First-principles data

compound & symmetry & system & theory & remark & result & experiment \\
\hline
Zr3MoN6 & Ia-3 & (332) surface & DFT-r2SCAN & - & E$_{surf}$ 1.15 J m⁻² & - \\
Zr3Ir4 & R-3 & (3-2-12) surface & DFT-r2SCAN & - & E$_{surf}$ 1.97 J m⁻² & - \\
Pd$_{20}$Th$_{3}$Ge$_{6}$ & Fm$\bar{3}$m & - & DFT-r2SCAN & - & mass density 11.08 g/cm^3; formation energy with respect to competing phases 7 meV atom⁻¹; atomisation energy per atom 4.94 eV per atom; DOS at the Fermi level 0.28 per eV per atom & - \\
Au$_{4}$Cu$_{6}$Pt$_{13}$Na$_{10}$Cs$_{2}$ & C2/m & - & DFT-r2SCAN & - & mean atomic volume 22.0 Å³ per atom & - \\
Na$_{3}$ON$_{3}$ & P4/mbm & - & G0W0 with the Bethe-Salpeter equation (from r²SCAN) & estimated for the indirect exciton, with the direct one at 3.41 eV & calculated G0W0+BSE optical gap 3.27 eV & - \\
Li3VO4 & Pmn21 & - & r²SCAN+U & - & mean atomic volume 10.5 Å³ per atom & volume 10.65 Å³/atom (diffraction) \\
In$_{2}$Zn$_{29}$O$_{32}$ & Amm2 & - & DFT-r2SCAN & - & shear modulus of elasticity 42 GPa; elastic modulus 115 GPa & - \\
fcc ScH$_{2}$ & - & no spin & DFT-r2SCAN & - & enthalpy of formation -0.75 eV per atom & ScH2 (Fm-3m): formation enthalpy -200 kJ/mol \\
V$_{3}$C$_{2}$ & R$\bar{3}$c & - & DFT-r2SCAN & - & magnetic moment per atom 0.00 Bohr magnetons per atom & - \\
Al$_{10}$C$_{3}$N$_{6}$ & R3m & - & DFT-r2SCAN & - & enthalpy of formation -1.06 eV per atom & - \\
Os$_{2}$La$_{5}$Si$_{2}$Sb$_{2}$O$_{3}$Br & Amm2 & - & r²SCAN+rVV10 & - & mean atomic volume 22.0 Å³ per atom & - \\
Zr$_{2}$RhN$_{2}$Se$_{2}$ & R$\bar{3}$m & - & DFT-r2SCAN & - & shear modulus of elasticity 35 GPa; elastic modulus 97 GPa & - \\